Within BLYP, C14 TiZn2 (P63/mmc) (-3% equibiaxial strain in (0001)) (remark: doubtful) is found to have an electronic DOS in a window of about ±0.4 eV centered on the Fermi energy of 1.139 states/eV per atom.
SnSi4Ge5 (Cm) (+4.5% uniaxial strain along [001]) was studied in DFT-LDA, where its atomic volume equals 22.4 Å³/atom.
Within DFT (PBE), the Pt-Ni-Au-Zn compound PtNi3AuZn3 (P-4m2) (+1.6% equibiaxial strain in (100)) is found to have a c of 7.672 Å, a density of 11.72 g/cm3, an average nearest-neighbor distance of 2.646 Å, a smallest first-neighbour distance of platinum of 2.657 Å, a distance from platinum to the furthest atom in its first coordination sphere of 2.735 Å and an out-of-plane strain ε⊥ for the (100) orientation of -2.164 %.
hcp iridium (P63/mmc) (-1.5% equibiaxial strain in (11-20)) was studied in WC (remark: doubtful), where its average Fermi velocity equals 5.182 10⁵ m/s.
lithium silver germanide (LiAg2Ge) (Fm-3m) was studied in DFT (PBE), where its min. optical phonon freq. at Γ (imag. as negative) equals 88.12 cm-1.
Within WC, hcp Sn (P63/mmc) is found to have an atomic volume of 26.3 Å³/atom. Measurements on Sn (I41/amd) find a volume of 27.05 Å³/atom (diffraction).
Within optB88-vdW, B2Te5 (I4/m) is found to have a directionally averaged hole effective mass (harmonic mean) of 0.301 m₀.
orthorhombic barium difluoride (Pnma) was studied in optB88-vdW, where its atomic volume equals 18.0 Å³/atom. Experimentally, BaF2 (Fm-3m) has a volume of 19.86 Å³/atom (diffraction).
Within MACE-MPA-0 (machine-learned potential), ordered CGe2.5Si2.5 (P3m1) is found to have a C44 of 34.53 GPa.
Within DFT-LDA, NaO4I (I41/a) is found to have a lattice parameter a of 5.202 Å, a c of 11.36 Å, a density of 4.622 g/cm3, an average nearest-neighbor distance of 1.889 Å, a smallest first-neighbour distance of iodine of 1.783 Å and a distance from iodine to the furthest atom in its first coordination sphere of 1.783 Å. Experimentally, it has a = 5.34, c = 11.956 Å (scheelite, 303 K, X-ray powder diffraction) and a density of 4.174 g/cm³ (scheelite type, single crystal, X-ray density, X-ray diffraction).
Within DFT (PBEsol), Ga3Al3NAs5 (Pm) is found to have an electronic DOS in a window of about ±0.4 eV centered on the Fermi energy of 0.037 states/eV per atom.
Within DFT (PBEsol), the Co-Pd-Mn compound Co2Pd2Mn (R3m) (+2.4% (0001) biaxial strain, out-of-plane dimension fixed) is found to have a spin polarization around the Fermi energy of -45.50 % and an average in-plane normal stress (+ tensile, − compressive) of 8.969 GPa.
hexagonal Fe3Sn (FM spin arrangement) was studied in DFT-LDA, where its magnetization M equals 1.71 Bohr magnetons per atom. As measured, Fe3Sn (P63/mmc) has a net moment of 1.7 μB/atom (at 2 K, by SQUID magnetometry, on a single crystal).
Within DFT (PBE), calcite (calcium carbonate) ([1-100], [0001] shear strain component = +1.5%) is found to have an E_strain of 0.285 meV atom⁻¹ and a shear stress τ of 0.472 GPa.
Within DFT (PBE), Cu (Fm-3m) is found to have a K0 of 139 GPa. As measured, it has a bulk modulus of 142 GPa (0 K).
ordered W0.5Mo0.5N (P63/mmc) (-1.5% equibiaxial strain in (0001)) was studied in rSCAN, where its electronic DOS in a window of about ±0.2 eV centered on the Fermi energy equals 0.305 states/eV per atom.
Within DFT (PBEsol), ordered Cd0.25Mg0.75S0.25Te0.75 (Pmm2) is found to have a me* of 0.16 m₀.
ordered AlP0.25As0.75 (Pmm2) (+2% equibiaxial strain in (001)) was studied in DFT (PBEsol), where its lattice parameter a equals 4.060 Å, its lattice parameter b equals 8.119 Å, its c equals 5.506 Å, its density equals 3.327 g/cm3, its average nearest-neighbor distance equals 2.433 Å and its smallest first-neighbour distance of arsenic equals 2.467 Å.
HfTi2VSe8 (P2/m) was studied in DFT (PBEsol) (remark: doubtful: the average over energy may be far from the value at the Fermi level itself, and can even change the other way), where its electronic DOS in a window of about ±0.4 eV centered on the Fermi energy equals 0.414 states/eV per atom.
Within WC, θ-tantalum(III) nitride is found to have a calculated Eg of 0.00 eV. In experiments on TaN (ε, hexagonal, P-62m), the band gap is 0 eV (a metal, no gap).
tetragonal dimanganese antimonide (P4/nmm) (-1.6% equibiaxial strain in (001)) was studied in DFT (PBE), where its lattice parameter a equals 3.842 Å, its c equals 6.579 Å, its density equals 7.922 g/cm3, its average nearest-neighbor distance equals 2.666 Å, its smallest first-neighbour distance of antimony equals 2.722 Å and its distance from antimony to the furthest atom in its first coordination sphere equals 2.785 Å. Experiment gives unstrained Mn2Sb (P4/nmm) a = 4.1 Å. Experiment gives unstrained Mn2Sb (tetragonal, P4/nmm) a density of 7 g/cm³ (298 K).
A freestanding sheet of boron antimonide (BSb) was studied in DFT (PBEsol), where its E_vac − EF equals 3.90 eV.
Within DFT (PBE), MgZnGe4O10 (Amm2) is found to have an atomic volume of 11.1 Å³/atom.
gallium mononitride (GaN) (-1.5% equibiaxial strain in (11-20)) was studied in PBE+D3, where its atomic volume equals 11.5 Å³/atom. Experimentally, unstrained GaN (P63mc) has a volume of 11.52 Å³/atom (diffraction).